Computed values

crystal & symmetry & system & method & remark & result & measured \\
\hline
GaSbO4 & P2/c & - & PET-OMAD-S (machine-learned potential) & - & arithmetic mean of the Voigt and Reuss shear moduli 93.65 GPa; Hill-averaged Young's modulus 241.3 GPa; ν (Hill average) 0.288; longitudinal wave velocity of the polycrystalline aggregate 6.896 km/s; aggregate shear-wave velocity VS 3.760 km/s; Debye temperature (elastic) 567.1 K & - \\
Zr2Mo2C3N & R-3m, no. 166 & - & TPSS & - & DOS within ~0.2 eV of EF 0.395 states/eV per atom & - \\
Y2GaAlN4 & C2/m, no. 12 & - & r2SCAN meta-GGA & - & ⟨d⟩ from the Ga site to its 6 NNs 2.218 Å & - \\
VSn2 & Fddd, no. 70 & - & r2SCAN meta-GGA & - & D_calc 7.932 g/cm³; mean nearest-neighbor separation 2.774 Å; a-axis lattice constant 5.505 Å; unit-cell parameter b 9.410 Å; unit cell dimension c 18.64 Å; ⟨d⟩ from the V site to its 10 NNs 2.808 Å & a = 5.485, b = 9.488, c = 18.667 Å (diffraction, on the paper's own axes) \\
SnGeSeTe & P2_1/m, no. 11 & - & PET-MAD-S 1.6 (machine-learned potential) & doubtful: it includes the strain energy of another functional's geometry & ΔHf -0.18 eV per atom & - \\
Cd2STe & R3m, no. 160 & - & SevenNet-l3i5 (machine-learned potential) & - & ΔHf -0.51 eV per atom & - \\
Pt & - & - & DFT (PBEsol) & - & a-axis lattice constant 3.918 Å; D_calc 21.55 g/cm³; mean nearest-neighbor separation 2.770 Å; closest interatomic contact involving platinum 2.770 Å & a = 3.923 Å (face-centered cubic), density 21450 kg/m³ (cubic, 293 K) \\
TaIr2 & Fd-3m, no. 227 & - & WC & doubtful: it includes the strain energy of another functional's geometry & ΔHf -0.21 eV per atom & - \\
Hf4MoCN4 & I4mm, no. 107 & - & MACE-MPA-0 (machine-learned potential) & - & elastic constant C44 109.4 GPa; ν (Hill average) 0.293; longitudinal wave velocity of the polycrystalline aggregate 6.182 km/s; aggregate shear-wave velocity VS 3.342 km/s; Debye temperature (elastic) 491.2 K & - \\
AgAuCdSiS4 & I-4, no. 82 & - & BLYP & - & computed bandgap 0.45 eV & - \\
Y2S3 & Fddd, no. 70 & (001) biaxial strain, ε = +2% & r2SCAN meta-GGA & - & harmonic average of the effective mass of holes over crystal directions 0.617 m_0; strain energy Es 6.395 meV atom⁻¹; average in-plane stress (σxx + σyy)/2 (tensile > 0) 1.982 GPa & - \\
Y8AsP3Sb4 & I4/mmm, no. 139 & - & DFT (PBEsol) & - & atomic volume 25.6 Å³ per atom & - \\